Formula; Symmetry; Case; measured; Functional; Calculated band gap [eV]
CaBeSi2As4; I-4; -; -; DFT (LDA); 0.72
Ba₂MgS₂Cl₂; I4/mmm, no. 139; -; -; DD-RSH-CAM; 4.56
KLiTe; P6̄m2, no. 187; keeping the KLiSe lattice; -; hybrid DFT (HSE06); 2.98
V7Mo; I4/mmm; -; -; hybrid DFT (HSE06); 0.00
2H-tungsten telluride; -; -1.6% [0001] uniaxial strain; WTe2 (6-layer polytype, Pmn21): band gap = 0.03 eV (film, doped, 2 layers, 10 K, ARPES); DD-RSH-CAM; 1.16
NaZnSeH; R3̄m, no. 166; -; -; DFT (PBEsol); 2.04
FrRbK₂OBr₂; I4mm, no. 107; -; -; hybrid DFT (HSE06); 2.11
Sc2C; Fd-3m; on the lattice of Hf2C; -; DFT (PBEsol); 0.00
HfSe2; R-3m; at 2 GPa; HfSe2 (CdI2-type layered hexagonal, P-3m1) at ambient pressure: band gap = 1.22 eV (single crystal, 300 K, optical absorption); revPBE0; 1.54
NaGaSe₂; P3̄m1, no. 164; -; -; DSH; 1.97
NaInSe₂; R3m, no. 160; -; -; hybrid DFT (HSE06); 1.86
magnesium metasilicate (MgSiO₃); C2/m, no. 12; +2.4% equibiaxial strain in (001), other strain components zero; unstrained MgSiO3 (enstatite, Pbca): band gap = 8.8 eV (300 K, normal-incidence specular reflectance); DD-RSH-CAM; 8.52
NaSr₂LiCl₆; R3, no. 146; -; -; DD-r2SCANH; 8.81
YNiZnSi2; I-4m2; -; -; optB86b-vdW; 0.00
Sc₃HfNb₂P₆; C2/m, no. 12; -; -; hybrid DFT (HSE06); 0.00
Cs₃RbAu₂As₂; Pm, no. 6; keeping the Cs₃RbAu₂Sb₂ lattice; -; revM11; 4.72